When Rh5Ga3 (space group Pbam, #55) is calculated with DFT (PBE), the volume is 14.1 Å³ per atom.
When Pa3P4 (I-43d) is measured, the volume is 20.00 Å³/atom (diffraction). When Pa3P4 (space group I-43d, #220) is calculated with DFT (r2SCAN), the volume is 20.4 Å³ per atom.
When VSi2O6 (space group C2/m) is calculated with r²SCAN+rVV10, the volume is 12.1 Å³ per atom.
As measured, RbAu (Pm-3m) has a volume of 34.41 Å³/atom (293 K, diffraction). When RbAu (space group Pm-3m, #221) is calculated with DFT (PBEsol), the volume is 32.6 Å³ per atom.
We ran DFT (r2SCAN) on RaMn2OsO6 (space group P1, #1) and found that its volume is 15.2 Å³ per atom.
When YCrP (space group P4/nmm, #129) is calculated with DFT (r2SCAN), the volume is 18.2 Å³ per atom.
We ran DFT (r2SCAN) on VCrNiGa (space group F-43m, #216) and found that its volume is 12.7 Å³ per atom.
We ran r²SCAN+D4 on AsCl9 (space group P-1, #2) and found that its volume is 29.4 Å³ per atom.
We ran DFT (r2SCAN) on Ca3Sn5 (space group P-62m, #189) and found that its volume is 29.1 Å³ per atom.
As measured, LiMnO2 (Pmmn) has a volume of 9.26 Å³/atom (diffraction). We ran r²SCAN+U on LiMnO2 (space group I-42d) and found that its volume is 10.0 Å³ per atom.
When Pb3B4O6F6 (space group P1, #1) is calculated with DFT (PBEsol), the volume is 12.2 Å³ per atom.
When Ca2GaTaO6 (space group P21/c) is calculated with DFT (PBE), the volume is 11.8 Å³ per atom.
As measured, S2Br2 (Aea2) has a volume of 30.02 Å³/atom (diffraction). When S2Br2 (space group Aea2, #41) is calculated with r²SCAN+rVV10, the volume is 30.2 Å³ per atom.
When LaCrS3 (space group Pnma, #62) is calculated with DFT (r2SCAN), the volume is 19.8 Å³ per atom.
When Zr2Ir3PtCu2 (space group Cmmm) is calculated with DFT (r2SCAN), the volume is 15.2 Å³ per atom.
Experiment gives MgWO4 (P2/c) a volume of 11.00 Å³/atom (diffraction). When MgWO4 (space group F-43m, #216) is calculated with DFT (r2SCAN), the volume is 26.1 Å³ per atom.